Calculated properties

Task: estimate the GGA-PBE result for HgTe (P3221) (+1.5% biaxial strain in the (0001) plane).
Answer: calculated bandgap 0.6 eV
Measurements on unstrained HgTe (phase not stated) find a band gap of 0.0 eV (zero-gap material).

Task: estimate the MACE-MPA-0 (machine-learned potential) result for ReMoS2Se2 (R3m) (remark: doubtful: it includes the strain energy of another functional's geometry).
Answer: heat of formation -0.5 eV/atom

Q: What does GGA-PBEsol give for In3AuP4 (Pmmm) (on the lattice of In3GaP4)?
A: The mean nearest-neighbour distance is 2.706 Å and the average of the 8 shortest interatomic distances from the Au site is 2.636 Å.

Q: What does GGA-PBE give for zinc-blende cadmium sulfide (F-43m) ((111)-plane biaxial strain: +1.5%)?
A: The directionally averaged hole effective mass (harmonic mean) is 0.300 m0, the E_strained − E_unstrained is 3.341 meV atom⁻¹ and the mean in-plane stress σ∥ (positive = tensile) is 1.394 GPa.
Experiment gives unstrained CdS (P63mc) a hole mass of 0.8 m_e (density-of-states).

Task: estimate the HSE result for half-Heusler titanium cobalt antimonide (under biaxial strain of -3% in the (111) plane, other dimensions fixed).
Answer: calculated bandgap 1.5 eV

Q: What does optB88-vdW give for gamma-GaSe (R3m) (+2% biaxial strain in the (0001) plane) (remark: doubtful: the gap is so narrow that the bands may be crossed or inverted)?
A: The calculated minimum direct energy gap is 0.082 eV.
When unstrained GaSe (R3m) is measured, the band gap is 2.1 eV (Photoluminescence).

Task: estimate the SevenNet-l3i5 (machine-learned potential) result for O9 Pb3 Sn2 Zr1 (P4/mmm).
Answer: heat of formation -1.7 eV/atom

Q: What does RPBE give for Al1 Mn1 Pt1 Ta1 (F-43m)?
A: The magnetic moment per atom is 0.2 Bohr magnetons per atom.

Q: What does GGA-PBEsol give for N2 O1 Ti2 (Cmc21) (remark: doubtful)?
A: The directionally averaged hole effective mass (harmonic mean) is 1.782 m0.

Task: estimate the PET-MAD-S 1.6 (machine-learned potential) result for Pt3Cu2Hg3 (P4mm) (-1% biaxial strain in the (001) plane).
Answer: average volume per atom 17 A^3/atom

Task: estimate the r²SCAN result for Pd (Fm-3m).
Answer: C44 64.73 GPa
Experimentally, it has a C44 of 71.73 GPa (single crystal, 300 K).

Q: What does GFN1-xTB (tight binding) give for ordered Ge0.75Si0.25 (P3m1) (remark: without LO-TO splitting)?
A: The ω_max(Γ) is 323 cm-1.